Simulation summary

Formula	Space group	Case	Method	Remark	Result	measured
TiPdSi2	Pmc21	+0.5% biaxial strain in the (100) plane	RPBE	-	D(E) averaged from about 0.2 eV below to about 0.2 eV above E_F 0.421 states/eV per atom	-
Na3V2NiO6 (sodium vanadium nickel oxide)	P-1, No. 2	-	PBE+U	-	formation energy -2.10 eV per atom	-
Ag2Al3	P-3m1	-4.5% uniaxial strain along [0001], other dimensions held	r2SCAN+D4	-	D(E) averaged from about 0.2 eV below to about 0.2 eV above E_F 0.249 states/eV per atom	-
HfTi2SiO8	Pmmm, No. 47	-	PBE	-	V/N 10.6 A^3/atom	-
RuIr2NbO8 (ruthenium iridium niobium oxide)	Cmm2, No. 35	-	LDA	-	D(E) averaged from about 0.4 eV below to about 0.4 eV above E_F 0.456 states/eV per atom; maximum local spin moment 0.000 μ_B	-
EuAl2Si2 (europium aluminum silicide)	P-3m1, No. 164	-	WC	-	magnetic moment per atom 1.37 μB per atom	saturation moment per atom = 1.4 μB (single crystal, in a saturating field, 2 K, SQUID magnetisation)
WCu	P4/nmm	+0.8% biaxial strain in the (100) plane	PBEsol	-	computed energy band gap 0.00 eV	-
ordered Ta0.5Nb0.5N	P3m1, No. 156	-	r2SCAN	-	V/N 13.0 A^3/atom	-
In2GaSb3S9	-	atomically thin sheet	PBEsol	-	electron effective mass m* 0.18 m₀	-
HfTaNb2N4 (hafnium tantalum niobium nitride)	P2/m, No. 10	-	r2SCAN	doubtful: it includes the strain energy of another functional's geometry	formation energy -1.33 eV per atom	-
ordered Sn0.5Ge0.5O2	-	atomically thin sheet, +1.6% uniaxial strain along the shortest lattice vector	PBEsol	-	EA 5.54 eV	-
Ga2PAs	Pmn21	-	GW (G0W0@PBEsol)	-	computed energy band gap 1.78 eV	Ga2PAs (alloy, F-43m): band gap = 2.0 eV (300 K)
tin selenide (SnSe)	Fm-3m, No. 225	lattice fixed to that of GeSe	r2SCAN	-	bulk elastic modulus 117 GPa	unstrained SnSe (alpha-SnSe, GeS type, orthorhombic Pnma): bulk modulus = 31.1 GPa (synchrotron powder XRD in DAC)
antimony trisulfide (Sb2S3)	-	atomically thin sheet	HSE06@PBE	-	computed energy band gap 1.78 eV	-
AuInSe2 (gold indium selenide)	P3m1, No. 156	-	PBEsol	without LO-TO splitting	highest-frequency Γ mode without LO–TO splitting 198 cm-1	-
rock-salt ScP	Fm-3m	-	PBE	-	V/N 18.8 A^3/atom	volume = 18.74 Å³/atom (diffraction)